PBE run on NbSF2 (space group P4/mmm), -3% biaxial strain in the (001) plane finished: N(E) within ~0.2 eV of EF = 0.407 states/eV per atom, Fermi-surface average of vF = 5.500 10⁵ m/s
rSCAN run on CsRbZrCl6 (space group F-43m) (remark: doubtful) finished: effective mass of electrons = 2.08 m0
r²SCAN run on ordered Si1.5Ge1.5N4 (space group P-6) (remark: doubtful) finished: hole effective mass (harmonic mean over directions) = 4.432 m0
LDA run on anatase TiO2 (space group I41/amd), +1.6% biaxial strain in the (100) plane, other dimensions held finished: computed minimum direct energy gap = 2.313 eV [observed: unstrained TiO2 (anatase, I41/amd): smallest direct gap 3.5 eV]
PBE run on zinc-blende CdS (space group F-43m), -1% biaxial strain in the (001) plane finished: lowest optical-branch frequency at the BZ center (negative for an imaginary mode) = 218.8 cm-1
PBE run on Cs2CuInBr6 (space group I4/mmm), -0.75% biaxial strain in the (110) plane finished: computed VBM–CBM gap = 0.60 eV
PET-OMat-S (machine-learned potential) run on TiMoCN (space group R3m) finished: elastic stiffness constant C44 = 136.1 GPa, Hill-averaged Poisson ratio = 0.283, longitudinal sound speed in the polycrystalline material = 8.071 km s⁻¹, aggregate shear-wave velocity VS = 4.441 km s⁻¹, Debye temperature (elastic) = 682.2 K
LDA run on CuMg4P3 (space group P-6m2), at 1 GPa finished: N(E) within ~0.2 eV of EF = 0.284 states/eV per atom
LDA run on NiBr2 (space group R-3m) finished: computed VBM–CBM gap = 0.32 eV [observed: band gap 3.5 eV (single crystal, 100 K, photoconductivity)]
PBE run on cubic perovskite CsCdF3 (space group Pm-3m), +2% uniaxial strain along [110] finished: atomic volume = 19.0 A^3/atom
r²SCAN run on HfSiO4 (space group Fmmm), -2.4% uniaxial strain along [010], other dimensions held finished: effective mass of electrons = 0.74 m0
PET-MAD-S 1.6 (machine-learned potential) run on Na2NiO2 (space group Immm), +1% uniaxial strain along [100] finished: lowest optical-branch frequency at the BZ center (negative for an imaginary mode) = 145.9 cm-1